With sX-LDA, we obtain for RhMnNi2Se8 in C2/m (at 4 GPa) (remark: not the ground state; doubtful) a maximum local spin moment of 4.321 Bohr magnetons.
Calculations on Ba5V5O14 in P-3m1 with vdW-DF2 yield a maximum local spin moment of 1.756 Bohr magnetons.
Calculations on Ba2 Cr1 O6 U1 in Fm-3m with PBEsol+U yield a maximum local spin moment of 2.649 Bohr magnetons.
Calculations on TlUF6 in R-3 with HISS yield a maximum local spin moment of 0.856 Bohr magnetons.
Calculations on LiLa2RuO6 in P21/c (+2.4% biaxial strain in the (001) plane) with HSE06 yield a maximum local spin moment of 2.136 Bohr magnetons and a median energy of optical excitations of 8.341 eV. In experiments on unstrained LiLa2RuO6 (P21/c), the ordered moment is 2.2 μB (for Ru, give or take 0.2, by neutron diffraction).
Calculations on wurtz-stannite Cu2FeSiS4 (up-down-up-down spin configuration) with HSE06 yield a maximum local spin moment of 3.447 Bohr magnetons and a total energy with respect to the ferromagnetically initialised state of -0.912 meV per Fe atom. When Cu2FeSiS4 (Pmn21) is measured, the ordered moment is 2.9 μB (for Fe, 2 K, neutron powder diffraction).
With HSE06, we obtain for Hf3 Rh4 V1 in I4/mmm (at the lattice parameters of Nb3VRh4) (remark: doubtful) a maximum local spin moment of 2.422 Bohr magnetons.
Calculations on F6 Hf1 Mn1 in R-3 with PBEsol+SOC yield a maximum local spin moment of 4.577 Bohr magnetons and a largest absolute orbital contribution to an atom's magnetic moment of 0.004 Bohr magnetons.
Calculations on As1 Cs2 Eu2 P1 in P4mm with HSE06 yield a maximum local spin moment of 6.721 Bohr magnetons.
Calculations on Cl3 Np1 in P63/m with HSE06 yield a maximum local spin moment of 3.956 Bohr magnetons.
Calculations on Cu3BiO4 in I-42m with HSE06 yield a maximum local spin moment of 0.615 Bohr magnetons.
Calculations on H3 Np1 in P-3m1 (biaxial ε∥ = +1.2%, (0001) plane) with HSE06 (remark: doubtful: the result may have an error that comes from the set-up or the analysis) yield a maximum local spin moment of 2.833 Bohr magnetons.
Calculations on F6 In1 Ni1 Tl1 in P312 with SCAN+rVV10 yield a maximum local spin moment of 1.760 Bohr magnetons.
Calculations on Rb2MoOCl5 in I4mm (+2% biaxial strain in the (110) plane) with HSE06 yield a maximum local spin moment of 0.388 Bohr magnetons.
Calculations on Ge4 Mn1 S5 in I4 (ferromagnetic configuration) with optB88-vdW yield a maximum local spin moment of 4.371 Bohr magnetons.
With r²SCAN+SOC, we obtain for Cl6 Cr1 in P-31m (at the lattice parameters of MoCl6) a maximum local spin moment of 2.227 Bohr magnetons and a largest absolute orbital contribution to an atom's magnetic moment of 0.033 Bohr magnetons.